## Ba₂SrMnReO₈ (R3m, rhombohedral)
LDA results
net magnetization: 0.19 μB/atom

## Ti₃MnFe₂ (P4/mmm, tetragonal)
MGGAC results
net magnetization: 0.10 μB/atom

## MgCu₂VTe₄ (I4̄2m, tetragonal)
optB88-vdW results
net magnetization: 0.12 μB/atom

## Rh₂Ni₃ (Immm, orthorhombic), under biaxial strain of -1.5% in the (100) plane, other dimensions fixed
HSE03 results
net magnetization: 1.04 μB/atom

## Fr2Mn2BrCl5 (Amm2)
RS-DDH results
remark: not the ground state
net magnetization: 1.00 μB/atom

## CuAg₂Ni₃O₆ (C2/m, monoclinic)
r²SCAN results
net magnetization: 0.25 μB/atom

## L12-ordered CoPt₃, (001) biaxial strain, ε = +3%
r²SCAN+rVV10 results
remark: doubtful: the run may have ended in a false, metastable or unconverged electronic or spin state
net magnetization: 0.85 μB/atom
lab value: unstrained Co0.25Pt0.75 (Pm-3m): saturation moment per atom 0.61 μB

## ordered VSe₁.₅Te₀.₅ (P6̄m2, hexagonal)
GGA-PBEsol results
net magnetization: 0.31 μB/atom

## Zn₅NiO₆ (C2/m, monoclinic)
HISS results
net magnetization: 0.17 μB/atom

## Co₃RhFe₂Ga₂ (Fmmm, orthorhombic)
HISS results
net magnetization: 1.39 μB/atom

## FeBe₃ (P4/mmm, tetragonal), -1.6% axial strain in the [110] direction
GGA-PBEsol results
remark: not the ground state
net magnetization: 0.00 μB/atom

## TiCoAl₂ (P4/mmm, tetragonal)
GGA-PBEsol results
net magnetization: 0.08 μB/atom

## CsNdO₂ (R3̄m, rhombohedral), at 4 gigapascals
GGA-PBEsol results
net magnetization: 0.75 μB/atom

## LiCo₂GaSe₄ (I4̄2m, tetragonal)
PBEsol+SOC results
net magnetization: 0.00 μB/atom

## Hf3MoZr2C2N4 (Amm2)
HSE results
net magnetization: 0.12 μB/atom

## Mo₂SnS₆ (P3̄m1, trigonal), keeping the Hf₂SnS₆ lattice
HSE results
net magnetization: 0.44 μB/atom